Simulation summary

N<sub>3</sub>NbO<sub>2</sub>Ti<sub>2</sub> [No. 63] / DD-r2SCANH with spin-orbit coupling / calculated band gap 2.0 eV
β-CsBiS2 [P21/c] / G0W0 with spin-orbit coupling / calculated band gap 2.5 eV [lab value: band gap = 1.43 eV (β, CsSbS2 type)]
germanium(II) sulfide [No. 63] / HSE06 / calculated min. direct gap 1.47 eV [lab value: GeS (Pnma): smallest direct gap = 1.7 eV (single crystal, 20 K, photoreflectance)]
Ag<sub>4</sub>Te<sub>4</sub>Tl [No. 12] / r2SCAN+rVV10, for the best-conducting or the mean polarisation (remark: above a zero of ε1 at 2.46 eV that is too damped to count) / lowest plasmon energy (best-conducting or mean polarization) 11.11 eV
PPtRh [No. 216] / PBEsol / formation enthalpy -0.6 eV per atom
As<sub>2</sub>Mn<sub>3</sub> [No. 11] / r2SCAN+rVV10 / magnetic moment per atom 0.0 μB per atom [lab value: As2Mn3 (C2/m): net moment = 0.198 μB/atom (in a field of 10 kOe, at a low temperature, by magnetometry, on a powder)]
full-Heusler GeRu<sub>2</sub>Ti / PBE / mean atomic volume 14 Å^3/atom
AuPdSc<sub>2</sub> [No. 225] / r2SCAN, for the best-conducting or the mean polarisation (remark: above a zero of ε1 at 2.34 eV that is too damped to count) / lowest plasmon energy (best-conducting or mean polarization) 12.09 eV
LaOSbZn [No. 129] / r2SCAN+rVV10 / formation enthalpy -2.0 eV per atom
wolframite-type zinc molybdenum oxide / HSE06 / calculated band gap 3.5 eV [lab value: optical gap = 3.17 eV (at an unstated temperature, by optical absorption, on a powder of microcrystals)]
Al<sub>5</sub>W [No. 182] / r²SCAN / electrical resistivity at 300 K 11 μΩ-cm
Ca<sub>2</sub>H<sub>3</sub>O<sub>6</sub>Sb [No. 157] / r²SCAN / volumetric mass density 3.47 g/cc / cohesive energy 4.53 eV per atom
CaGeI<sub>4</sub>La<sub>2</sub> [No. 164], gap: G0W0, wavelength: 1064, thickness: 500 / an independent-particle absorption spectrum (r2SCAN+rVV10, shifted to G0W0's gap) / calculated optical absorption edge minus bandgap 0.06 eV / variation of the optical absorption onset with polarisation 0.29 eV / optical absorption coefficient α at 1064 nm 10.91 per μm / photovoltaic efficiency limit for an absorber thickness of 500 nm 25.7 % / real part of the complex refractive index at 1064 nm 2.63 / double refraction for 1064 nm light 0.095
OSeSrZn [No. 186] / r²SCAN / magnetic moment per atom 0.0 μB per atom
Cs2SrH4 [I4/mmm] / r2SCAN+rVV10 / volumetric mass density 3.32 g/cc / formation energy with respect to competing phases 23 meV atom⁻¹ / cohesive energy 2.28 eV per atom
SnSe2 [Pmc21], temperature: 300, bands: hse06, carriers: electrons, doping: 19 / phonons at Γ and the response to a field (r2SCAN+rVV10) / static dielectric constant used in AMSET 10.9 / effective polar phonon frequency in energy units 13 meV